Simulation summary

* KFeSe2 (C2/c), (001) surface, 7.8 Å film: GGA-PBE (remark: not the ground state) spin polarisation near the Fermi level -18.45 %, max. atomic spin moment ms 2.172 μB
* maslovite (BiPtTe), (001) slab, 13.5 Å slab: GGA-PBEsol (remark: doubtful: it includes the strain energy of another functional's geometry) surface energy per unit area 0.7 J/m^2
* (112̄0)-oriented PbSrF₄ surface (No. 166), 6.2 Å slab: GGA-PBEsol surface energy per unit area 0.5 J/m^2
* (001)-oriented C49 HfSi₂ surface (No. 63), 3.6 Å slab: GGA-PBE D(E) averaged from about 0.2 eV below to about 0.2 eV above EF 0.574 states/eV per atom
* CuNi (P4/mmm): GGA-PBE D(E) averaged from about 0.2 eV below to about 0.2 eV above EF 0.924 states/eV per atom, spin polarisation near the Fermi level -58.64 %, max. atomic spin moment ms 0.553 μB
* (110)-oriented AlGaAs₂ surface (No. 31), 7.2 Å slab: PBE+SOC E_vac − E_CBM 3.8 eV
* montroydite (HgO) (Pnma), neutral O vacancy, 32-atom cell, Hg-rich: PET-OMAD-S+D3(BJ) (machine-learned potential) E_form 0.6 eV
* hcp Sr: r²SCAN mean atomic volume 57 Å3/atom [measured: Sr (Fm-3m): volume = 56.32 Å³/atom (diffraction)]
* tetragonal spinel NbZnLiO₄: GGA-PBE (remark: doubtful: it includes the strain energy of another functional's geometry) formation energy from the elements -2.2 eV per atom
* (110)-oriented antifluorite K₂O surface, 6.7 Å slab: HSE ionization potential 3.3 eV
* (110)-oriented PdCo₃ surface (No. 47), 6.2 Å slab: GGA-PBEsol magnetic moment per atom 1.4 Bohr magnetons per atom
* KGaF4 (I-4m2): LAK (remark: doubtful: the result may owe much to the strain of another method's geometry) calculated minimum vertical band gap 5.697 eV
* AlAs, (001) slab, approximately 8 Å thick, with Ga on the outermost Al sites: optB88-vdW D(E) averaged from about 0.2 eV below to about 0.2 eV above EF 0.459 states/eV per atom
* TiSiO₄ (No. 3), neutral V(Ti) (site 2 of 2), 36-site supercell: HSE03 (remark: doubtful) calculated largest Eg near the Fermi energy 1.938 eV
* beta-ZrI₂, 2D slab, 2L: r2SCAN+rVV10 mean distance to the closest neighbouring atom 2.938 angstrom, out-of-plane distance between the outermost atoms 11.96 angstrom, average layer-to-layer distance 7.548 angstrom
* tetragonal WSi₂ (No. 139), -2.4% biaxial strain in the (001) plane: GGA-PBE D(E) averaged from about 0.4 eV below to about 0.4 eV above EF 0.151 states/eV per atom